crystal, symmetry, system, functional, remark, result, experimental value
monoclinic HfZr₂TaS₈, C2/m, "phosphorus replacing sulfur (site 3 of 4), 1 out of 16", rev-vdW-DF2, -, electronic density of states near the Fermi level (within about 0.4 eV) 0.338 states/eV per atom, -
orthorhombic SnS, Cmc2₁, -, HSE06, -, calculated band gap 1.37 eV, "SnS (alpha-SnS, orthorhombic Pnma): band gap 1.05 eV"
rock-salt CaO, -, "bismuth replacing calcium, 1 out of 16", LDA, "doubtful: the moment doesn't fit the electron count, so bands are partly filled on this k-mesh", net magnetic moment of the simulation cell (spin only) 0.853 μB; largest local spin magnetic moment μ_spin 0.297 μB, -
jimboite (Mn₃B₂O₆), -, -, r²SCAN+rVV10, not the ground state, calculated widest band gap in the vicinity of the Fermi level 1.791 eV; calculated gap between the highest occupied and lowest unoccupied levels 1.791 eV, -
monoclinic ordered Sn₀.₂₅Ge₀.₅Si₀.₂₅O₂, P2/m, -, vdW-DF3-opt1, -, conduction-band effective mass 0.25 mₑ, -
monoclinic AgMnBr₃(110) slab, C2/m, 11.5 Å thick film, HSE06, -, E_vac − E_VBM 7.49 eV, -
orthorhombic Sc₂Cu₂Sn(110) slab, Cmmm, 11.9 Å thick film, PBEsol, -, E_surf 1.63 J/m2, -
tetragonal ScAlGe, P4/nmm, "neutral aluminum antisite on the germanium site, 24 atoms per supercell, pure elements as reference", PET-MAD-S 1.6 (machine-learned potential), -, E_f 0.52 eV, -
cubic Mo₃Ru, Pm3̄n, "neutral molybdenum vacancy, ruthenium-rich, 32 atoms/cell", PET-OMat-S (machine-learned potential), -, E_f 2.59 eV, -
TaNbSn, I4mm, "neutral Ta vacancy, 27-atom cell, from the pure elements", PBEsol, -, E_f 1.96 eV, -
tetragonal PdAg₈(110) slab, I4/mmm, 12.1 Å thick film, PBEsol, -, work function φ 4.45 eV, -
GaAl3N3As, P3m1, -, v2-sregTM, -, calculated band gap 0.00 eV, -
rhombohedral CrNiF₆, R3̄, "chlorine replacing fluorine, 1 out of 24", r²SCAN+rVV10, -, net magnetic moment of the simulation cell (spin only) 0.000 μB; largest local spin magnetic moment μ_spin 1.853 μB, -
rhombohedral ordered ScSe₀.₂S₀.₈, R3̄m, "chlorine replacing selenium, 1 out of 4", r²SCAN+SOC, doubtful: it includes the strain energy of another functional's geometry, substitutional energy 0.77 eV, -
orthorhombic Cs₂HgClBr₃(100) slab, Immm, 8.2 Å thick film, PBEsol, -, E_surf 0.15 J/m2, -
trigonal Ni₂AgTe₃, P3̄m1, "iodine replacing tellurium, 1 out of 18", vdW-DF2, doubtful: it includes the strain energy of another functional's geometry, substitutional energy -0.22 eV, -